{"compound": "AuCu3-type YIn3", "system": "-3% (001) biaxial strain", "method": "PET-OMat-S (machine-learned potential)", "E(ε) − E(0) [meV per atom]": 9.841, "half-trace of the in-plane stress tensor (compression negative) [GPa]": -2.279}
{"compound": "LaRhGe3", "space_group": "I4mm", "method": "DFT-PBE", "ΔE_f [eV/atom]": -0.8}
{"compound": "AlTiC2", "space_group": "R-3m", "method": "DFT (r2SCAN)", "density of electronic states g(E) within roughly 0.2 eV on either side of the Fermi level [states/eV per atom]": 0.425, "average electron speed at the Fermi level [10⁵ m/s]": 4.860, "orientationally averaged unscreened plasma frequency [eV]": 5.748, "intraband plasma frequency ω_p (E ∥ ab) [eV]": 6.253, "Drude plasma energy ħω_p along the c axis [eV]": 4.572, "(ρλ)_avg over directions [10⁻¹⁶ Ω m²]": 8.680}
{"compound": "boron nitride (BN)", "space_group": "P63/mmc", "method": "GFN1-xTB (tight binding)", "volume [Å³/atom]": 6, "experimental value": "BN (F-43m): volume 5.91 Å³/atom (diffraction)"}
{"compound": "B4As3N", "space_group": "P-43m", "method": "DFT-PBEsol", "speed of sound (longitudinal, polycrystalline) [km s⁻¹]": 8.468, "transverse elastic wave velocity in the polycrystal [km s⁻¹]": 5.381, "θ_D^el [K]": 781.8}
{"compound": "rock-salt rubidium iodide", "space_group": "Fm-3m", "method": "DFT-PBEsol", "Poisson's ratio ν_H in the Hill approximation": 0.294, "speed of sound (longitudinal, polycrystalline) [km s⁻¹]": 2.232, "transverse elastic wave velocity in the polycrystal [km s⁻¹]": 1.205, "θ_D^el [K]": 109.7, "experimental value": "Poisson's ratio 0.31 (polycrystal, 298 K), longitudinal speed of sound 2.231 km/s (NaCl structure, polycrystal, derived from elastic constants and density, VRH average), transverse speed of sound 1.198 km/s (298 K), Debye temperature 103 K (0 K)"}
{"compound": "TaSiC2", "space_group": "R-3m", "method": "DFT (r2SCAN)", "density of electronic states g(E) within roughly 0.2 eV on either side of the Fermi level [states/eV per atom]": 0.242, "average electron speed at the Fermi level [10⁵ m/s]": 7.005, "orientationally averaged unscreened plasma frequency [eV]": 5.885, "intraband plasma frequency ω_p (E ∥ ab) [eV]": 5.636, "Drude plasma energy ħω_p along the c axis [eV]": 6.353, "(ρλ)_avg over directions [10⁻¹⁶ Ω m²]": 10.68}
{"compound": "zinc-blende aluminum arsenide", "method": "DFT (r2SCAN)", "hole effective mass (harmonic mean over directions) [m0]": 0.267}
{"compound": "AgZnP", "space_group": "F-43m", "method": "DFT-PBEsol", "lowest Γ-point phonon frequency excluding acoustic modes (imaginary reported as negative) [cm-1]": 114.9}
{"compound": "Mg2La", "space_group": "Fd-3m", "method": "DFT-PBEsol", "a-axis lattice constant [Å]": 8.677, "D_calc [g/cm3]": 3.814, "average distance from each atom to its closest neighbor [Å]": 3.244, "experimental value": "a = 8.774 Å (C15), density 3.677 g/cm³"}
{"compound": "3C-silicon carbide", "space_group": "F-43m", "system": "+4.5% (110) biaxial strain", "method": "RPBE", "CBM effective mass [m0]": 0.31, "experimental value": "unstrained SiC (zincblende, F-43m): electron mass 0.31 m_e"}
{"compound": "β-lithium nitride", "space_group": "P63/mmc", "method": "PBE+D3(BJ)", "CBM effective mass [m0]": 0.31}
{"compound": "fluorite calcium fluoride", "system": "at 16 GPa", "method": "DFT-PBE", "calculated band gap [eV]": 8.0, "experimental value": "CaF2 (fluorite, Fm-3m) at ambient pressure: band gap 12.2 eV (low temperature)"}
{"compound": "cubic Laves phase yttrium dialuminide", "method": "PET-OMAD-S (machine-learned potential)", "remark": "without LO-TO splitting", "highest Γ-point phonon frequency [cm-1]": 384}
{"compound": "L12 PdPt3", "method": "DFT-PBEsol", "D_calc [g/cm3]": 19.32, "average distance from each atom to its closest neighbor [Å]": 2.760, "a-axis lattice constant [Å]": 3.903, "average bond length from Pd to its 12 closest atoms [Å]": 2.760, "average bond length from Pt to its 12 closest atoms [Å]": 2.760}
{"compound": "Ge2STe", "space_group": "R3m", "system": "(0001) plane strained biaxially by +1.5%, remaining dimensions unchanged", "method": "DFT (LDA)", "hole effective mass (harmonic mean over directions) [m0]": 0.128, "E(ε) − E(0) [meV per atom]": 4.591, "half-trace of the in-plane stress tensor (compression negative) [GPa]": 2.140}
{"compound": "O3-NaScO2", "system": "at 4 GPa", "method": "PET-OMat-S (machine-learned potential)", "volume [Å³/atom]": 12, "experimental value": "NaScO2 (R-3m) at ambient pressure: volume 11.77 Å³/atom (diffraction)"}
{"compound": "MoSiAs", "space_group": "P4/nmm", "method": "DFT-PBE", "lowest Γ-point phonon frequency excluding acoustic modes (imaginary reported as negative) [cm-1]": 122.9}
{"compound": "zinc-blende BP", "space_group": "F-43m", "system": "+0.5% uniaxial strain along [111]", "method": "TPSS", "calculated E_g^dir [eV]": 3.455, "experimental value": "BP (F-43m): smallest direct gap 4.25 eV (film, photo- and electroreflectance)"}
{"compound": "Ag3Sn", "space_group": "Pm-3m", "method": "WC", "average electron speed at the Fermi level [10⁵ m/s]": 11.72}
{"compound": "hcp Mg", "space_group": "P63/mmc", "system": "at 2 GPa", "method": "MEAM (force field)", "remark": "without LO-TO splitting", "highest Γ-point phonon frequency [cm-1]": 271, "experimental value": "Mg (hcp, P63/mmc) at ambient pressure: highest zone-centre phonon 7.23 THz (290 K, Γ3+ mode, from force-constant fit to measured phonon data)"}
{"compound": "HfZrB2", "space_group": "P4/mmm", "method": "DFT-PBEsol", "calculated band gap [eV]": 0.0}
{"compound": "Mg2ZnO3", "space_group": "I4/mmm", "system": "(001) plane strained biaxially by +2.25%, remaining dimensions unchanged", "method": "DFT-PBE", "hole effective mass (harmonic mean over directions) [m0]": 0.885}
{"compound": "Ta3VC4", "space_group": "Cmmm", "method": "DFT (r2SCAN)", "volume [Å³/atom]": 11}
{"compound": "BaAlSi", "space_group": "P-6m2", "method": "PW91", "calculated band gap [eV]": 0.0}
{"compound": "NiCl", "space_group": "Fm-3m", "method": "DFT (LDA)", "calculated band gap [eV]": 0.0}
{"compound": "BaAlGeH", "space_group": "P3m1", "system": "-0.8% uniaxial strain along [0001]", "method": "PBE0@PBE", "remark": "doubtful: the step to a band edge, which was taken from another method's bands, may not hold here", "calculated band gap [eV]": 1.6}
{"compound": "AlB2-type NbB2", "space_group": "P6/mmm", "method": "DFT-PBEsol", "remark": "doubtful", "ρ_ab (phonon-limited, 300 K) [uOhm cm]": 8.628, "c-axis ρ_e-ph at 300 K [uOhm cm]": 8.399, "electron-phonon coupling strength λ": 0.686, "experimental value": "resistivity 32 μΩ cm (hexagonal), resistivity 32 μΩ cm (AlB2 type, 298 K), electron–phonon coupling constant 0.36 (polycrystal, by McMillan's formula, McMillan formula from calorimetric Tc and Debye temperature)"}
{"compound": "TaMo3", "space_group": "Pm-3m", "method": "EAM (force field)", "lowest Γ-point phonon frequency excluding acoustic modes (imaginary reported as negative) [cm-1]": 122.7}
{"compound": "lanthanum yttrium oxide (LaYO3)", "space_group": "P3m1", "system": "at 3 GPa", "method": "WC", "remark": "doubtful", "hole effective mass (harmonic mean over directions) [m0]": 1.129}
{"compound": "Heusler ScNi2Ga", "method": "DFT-PBEsol", "a-axis lattice constant [Å]": 5.961, "D_calc [g/cm3]": 7.278, "average distance from each atom to its closest neighbor [Å]": 2.581, "experimental value": "a = 6.025 Å"}
{"compound": "Zr3Al", "space_group": "Pm-3m", "system": "at 6 GPa", "method": "DFT (r2SCAN)", "bulk resistivity at room temperature [uOhm cm]": 32, "experimental value": "Zr3Al (Pm-3m) at ambient pressure: resistivity 93 μΩ cm (293 K)"}